DFT results

With DFT-r2SCAN, we obtain for PdCa5 (Pmma, orthorhombic) a formation energy of -0.2 eV atom⁻¹. Calculations on CuRbI2Cl6 (P-1, triclinic) with r2SCAN+rVV10 yield a formation energy of -0.8 eV atom⁻¹. With DFT-r2SCAN, we obtain for Zr9Hf3O4 (R32, rhombohedral) a formation energy of -1.5 eV atom⁻¹. With DFT-r2SCAN, we obtain for ReThCsN4 (P2_1/m, monoclinic) a formation energy of -0.9 eV atom⁻¹. Calculations on CsKNaSb (P-3m1) with r2SCAN+rVV10 yield a formation energy of -0.6 eV atom⁻¹. With DFT-r2SCAN, we obtain for ScMoC2 (P63/mmc) a formation energy of -0.5 eV atom⁻¹. Calculations on NaBePO4 (I-4) with DFT-r2SCAN yield a formation energy of -2.6 eV atom⁻¹. Calculations on L12 Pt3Sc (Pm-3m, cubic) with DFT-r2SCAN yield a formation energy of -1.1 eV atom⁻¹. Experiment gives Pt3Sc (Pm-3m) a formation enthalpy of -380 kJ/mol.